crystal  space group  system  theory  remark  result  experiment
CdGa2GeN4  I-4  -1.5% biaxial strain in the (001) plane  PBEsol  -  theoretical min. direct gap 0.949 eV  -
In$_3$GaAsSb$_3$  Pmm2, #25  -  LDA  doubtful: it includes the strain energy of another functional's geometry  formation enthalpy -0.10 eV/atom  -
Hf$_2$SiGe  Pmmm, #47  cell parameters taken from Ti$_2$SiGe  LDA  without LO-TO splitting  highest-frequency Γ mode without LO–TO splitting 404 cm⁻¹  -
Cr$_4$Bi$_2$O$_9$F$_2$  C2/m, #12  -  r²SCAN  -  largest atomic spin magnetic moment 2.620 μB  -
AuGaTe$_2$  R$\bar{3}$m, #166  2 GPa  PBE  -  average volume per atom 24.2 Å³/atom  -
stannous sulfide  Fm$\bar{3}$m, #225  cell parameters taken from SnSe  r²SCAN  -  mean nearest-neighbour distance 3.008 Å; average of the 6 shortest interatomic distances from the S site 3.008 Å  -
BaPS$_3$  P2$_1$/c, #14  -  revPBE  doubtful: it includes the strain energy of another functional's geometry  formation enthalpy -1.11 eV/atom  -
CuBiPCl  P3m1, #156  -  PBE+D3(BJ)  -  mass density 5.586 g/cm³; mean nearest-neighbour distance 2.345 Å; lattice parameter a 3.791 Å; lattice parameter c 8.094 Å; average first-shell bond length around the P site 2.173 Å  -
CaSnNCl  R3m, #160  -  PBE+D3(BJ)  -  average volume per atom 20.6 Å³/atom  -
W$_2$AuAl$_5$  P4/mmm, #123  under biaxial strain of +1.5% in the (001) plane  EAM (force field)  -  average volume per atom 17.1 Å³/atom  -
cubic perovskite strontium titanium trioxide  -  -  LDA  -  static dielectric constant κ 869.9  static permittivity = 300 (cubic)
elemental bismuth  P4/nmm, #129  3 GPa  LDA  -  average volume per atom 31.2 Å³/atom  Bi (R-3m) at ambient pressure: volume = 35.38 Å³/atom (diffraction)
Ca3GeO  Imma  -  PBEsol  -  average volume per atom 20.5 Å³/atom  Ca3GeO (Pm-3m): volume = 21.14 Å³/atom (diffraction)
InGa4P5  I-4  -  MACE-MPA-0 (machine-learned potential)  -  formation enthalpy -0.38 eV/atom  -
SnSiO4  P21  -1.6% biaxial strain in the (100) plane  PBE  -  distance from Si to its farthest first-shell neighbor 1.642 Å; out-of-plane strain ε$_⊥$ for the (100) orientation 1.338 %  -
cubic tungstia  -  -  PBE  -  incompressibility 235 GPa  WO3 (P21/c): bulk modulus = 27 GPa